Calculated properties

| crystal | space group | system | theory | volume [Å³/atom] | experiment |
|---|---|---|---|---|---|
| AgF2Li | Pmma, no. 51 | - | PBEsol | 12.9 | - |
| C20H12N4S4 | C2/c, no. 15 | at 1 GPa | r2SCAN+D3(BJ) | 10.2 | C20H12N4S4 (C2/c) at ambient pressure: volume 11.37 Å³/atom (293 K, diffraction) |
| IrNiSi4 | R-3m, no. 166 | +1.6% uniaxial strain along [0001] | PET-OMAD-S (machine-learned potential) | 14.2 | - |
| Co3Ti5 | P4/mmm, no. 123 | - | r2SCAN | 14.2 | - |
| C2GeMo4P | P-6m2, no. 187 | - | SCAN+rVV10 | 12.8 | - |
| Fe2NiB | I-4 | +1.5% uniaxial strain along [100] | r2SCAN | 9.7 | - |
| Zr4SiN5 | R-3m | at 2 GPa | PBEsol | 11.0 | - |
| AsCdNaO4 | I-4, no. 82 | - | r2SCAN | 16.5 | AsCdNaO4 (Pnma): volume 13.66 Å³/atom (293 K, diffraction) |
| CoLaZn3 | Pm-3m, no. 221 | at 5 GPa | PBEsol | 17.9 | - |
| Hf2Ru3Ni4 | C2/m | - | PET-OMat-S (machine-learned potential) | 14.3 | - |
| NaVF3 | Imma | - | PBEsol | 12.4 | - |
| MoS6SrW | C2/c, no. 15 | - | HSE06 | 23.6 | - |
| Sn2GeSe3 | C2/m | C2/m order | r2SCAN | 25.6 | - |
| Cs6NbPo8Ta | P-43m, no. 215 | - | SCAN | 51.0 | - |
| WRh2Al | P4/mmm | +1% biaxial strain in the (100) plane | PET-OMat-S (machine-learned potential) | 14.4 | - |
| HfSSe7Sn3 | Cm, no. 8 | -0.5% uniaxial strain along [010] | r2SCAN+rVV10 | 25.8 | - |